First-principles data

With PBE, we obtain for 2H-AlN (uniaxial strain ε = +0.8% along [0001]) a V/N of 10.8 Å3/atom. As measured, unstrained AlN (P63mc) has a volume of 10.43 Å³/atom (diffraction). Calculations on AgAuF4 in I4/mcm, no. 140 with PBE (remark: doubtful) yield a calculated min. direct gap of 1.146 eV. Calculations on wurtzite MgO in P6_3mc, no. 186 with SevenNet-0 (machine-learned potential) yield an elastic tensor component C44 of 49.47 GPa, a VRH Poisson's ratio of 0.324, an aggregate compressional wave velocity VP of 7.811 km/s, a transverse sound velocity vt of the polycrystalline aggregate of 3.989 km/s and a Debye temperature from elastic wave velocities of 577.2 K. Measurements on MgO (Fm-3m) find a transverse speed of sound of 6.03 km/s. Measurements on MgO (cubic, Fm-3m) find a Poisson's ratio of 0.18. Measurements on MgO (periclase, Fm-3m) find a longitudinal speed of sound of 9.68 km/s and a Debye temperature of 946 K (single crystal). With PBE, we obtain for cubic PdSe2 a V/N of 20.5 Å3/atom. In the lab, PdSe2 (Pbca) shows a volume of 21.20 Å³/atom (diffraction). With PET-MAD-S 1.6 (machine-learned potential), we obtain for HfTaV4 in R-3m, no. 166 a Voigt–Reuss–Hill shear modulus of 48.40 GPa, a Young's modulus (Voigt–Reuss–Hill average) of 129.7 GPa, an elastic tensor component C11 of 196.4 GPa, an elastic tensor component C12 of 99.59 GPa, an elastic tensor component C13 of 108.1 GPa and an elastic tensor component C33 of 193.3 GPa. Calculations on In3PAs2 in P3m1 with r2SCANh yield a calculated band-gap energy of 0.84 eV. Measurements on In3PAs2 (alloy, F-43m) find a band gap of 0.7 eV (0 K, transmission edge and photoluminescence). With LDA, we obtain for TaVSi4 in P2, no. 3 (under biaxial strain of +3% in the (001) plane) a unit cell dimension a of 4.748 Å, a unit cell dimension b of 13.19 Å, a unit cell dimension c of 4.621 Å, a theoretical density of 6.891 g cm⁻³, a mean distance to the closest neighbouring atom of 2.546 Å and a distance from silicon to the closest atom in its first coordination shell of 2.500 Å. With r2SCAN+D3(BJ), we obtain for ZnCdGaSc3O8 in R3m (on the lattice of ZnCdGaAl3O8) an electron effective mass m* of 0.41 m₀. With PBE+D3(BJ), we obtain for 1T-PtSe2 in P-3m1 (-3% biaxial strain in the (0001) plane) a strain perpendicular to the (0001) plane of 4.689 %. With PBEsol, we obtain for ZrAl3-type MnPd3 (magnetic ordering: ferromagnetic) a maximum atom-resolved spin moment of 3.883 μ_B. In the lab, MnPd3 (long-period Cu3Au-type superlattice, I4/mmm) shows an ordered moment of 4.1 μB (powder, for Mn, neutron diffraction). Calculations on TaTi4C5 in R-3m, no. 166 (uniaxial strain ∥ [0001]: +3%, transverse dimensions constant) with PET-MAD-S 1.6 (machine-learned potential) yield an energy difference ΔE with respect to the unstrained lattice of 12.70 meV per atom and an axial stress under uniaxial loading (tensile positive) of 13.02 GPa. Calculations on ZrTa4C5 in R-3m, no. 166 with PBEsol yield a V/N of 11.3 Å3/atom. Calculations on InGaS3 in P6_3/mmc, no. 194 with r2SCAN yield a unit cell dimension a of 3.966 Å, a unit cell dimension c of 15.53 Å, a theoretical density of 4.407 g cm⁻³ and a mean distance to the closest neighbouring atom of 2.457 Å. With PBEsol, we obtain for an ultrathin sheet of VSe2 (ε_biax = +2% in plane) (remark: without LO-TO splitting) a highest phonon wavenumber at q = 0 (without LO–TO splitting) of 338 cm-1. With LDA, we obtain for Co3Cu2 in Immm, no. 71 (uniaxial strain ε = -1.6% along [100]) a first-shell Cu bond distance (max.) of 2.471 Å and a mean ε_trans of 0.524 %. With PBE, we obtain for WMoO2S2 in P-6m2, no. 187 (under biaxial strain of -1% in the (0001) plane) an average DOS within approximately ±0.2 eV of the Fermi level of 0.103 states/eV per atom. With LDA, we obtain for RbScHf2O6 in Amm2, no. 38 (P = 7.5 GPa) a calculated min. direct gap of 3.664 eV. With WC, we obtain for ScNbO4 in P-4m2, no. 115 a V/N of 10.4 Å3/atom. With r2SCAN, we obtain for Ti2SeS in Pmm2, no. 25 an avg. Fermi velocity vF of 2.439 10⁵ m/s. Calculations on BiCl3 in Pm-3m, no. 221 (under biaxial strain of -1% in the (001) plane) with PBEsol yield a V/N of 38.0 Å3/atom. Measurements on unstrained BiCl3 (Pna21) find a volume of 27.58 Å³/atom (diffraction). Calculations on Fe3Co2Ni in P4/mmm (+3% uniaxial strain along [001]) with PW91 yield a calculated band-gap energy of 0.00 eV. With PBE, we obtain for SnGeSi6 in P-42m, no. 111 (P = 6 GPa) (remark: doubtful: the gap is so narrow that the bands may be crossed or inverted) a calculated min. direct gap of 0.081 eV. With WC, we obtain for InAl3P2As2 in Pmm2, no. 25 a hole effective mass mh* harmonically averaged over directions of 0.245 m₀. With SevenNet-l3i5 (machine-learned potential), we obtain for PbSiGe2 in P-4m2, no. 115 an E_form of 0.16 eV atom⁻¹.